DFT results

Crystal & Symmetry & Case & Theory & Remark & Result & lab value \\
\hline
Al2Sn & I4/mmm & - & r2SCAN meta-GGA & - & atomic volume 20.0 Å³ per atom & - \\
BiSb5Tl6 & P-4m2 & -3% strain applied along the [100] axis & GGA-PBE & - & atomic volume 39.5 Å³ per atom & - \\
Ba2MgF6 & P-3m1 & - & BLYP+D3(BJ) & - & hole eff. mass (directional harmonic avg.) 7.135 m0 & - \\
CaO6Ru2Sr & I-42m & (001)-plane biaxial strain: -0.5% & GGA-PBE & - & net magnetization 0.38 μ_B/atom & - \\
Ca3GeSe4 & Pm-3m & - & GGA-PBEsol & - & calculated Eg 0.72 eV & - \\
MgO2Sn & P4/nmm & - & PBE+D3(BJ) & doubtful & electron effective mass 0.54 m0 & - \\
ZrSi4C5 & I-4 & - & GFN1-xTB (tight binding) & - & calculated lowest direct bandgap 1.638 eV & - \\
1T-SnSe2 & P-3m1 & - & GW (G0W0@PBE) & - & calculated lowest direct bandgap 1.307 eV & smallest direct gap 1.62 eV (optical measurement) \\
InAlPBi & R3m & - & GGA-PBEsol & - & atomic volume 28.4 Å³ per atom & - \\
GaIn2N4Sc & P3m1 & (0001)-plane biaxial strain: -2.4% & GGA-PBE & - & atomic volume 14.2 Å³ per atom & - \\
Sb2Te3 & - & sheet, +1.6% uniaxial strain along a shortest lattice vector & GGA-PBEsol & - & E_strain 1.238 meV atom⁻¹; uniaxial stress (tension positive) 0.910 N/m & - \\
GaO3Sc & Pm-3m & - & MACE-MPA-0 (machine-learned potential) & without LO-TO splitting & highest Γ-point phonon frequency 577 1/cm & - \\
zinc-blende ZnSe & F-43m & +1% uniaxial strain along [111] & MACE-MPA-0 (machine-learned potential) & - & E_strain 0.681 meV atom⁻¹; uniaxial stress σ (positive in tension) 0.919 GPa & - \\
NaLaTi2O6 & I-42m & -0.75% uniaxial strain along [001] & GGA-PBEsol & - & average strain perpendicular to the loading direction 0.227 % & - \\
Ru2Al3 & I4/mmm & - & PET-MAD-S 1.6 (machine-learned potential) & - & atomic volume 13.6 Å³ per atom & - \\
zinc-blende AlAs & F-43m & +0.75% strain applied along the [111] axis & GFN1-xTB (tight binding) & - & minimum optical phonon frequency ω_min at the Γ point (imaginary modes negative) 334.0 1/cm & - \\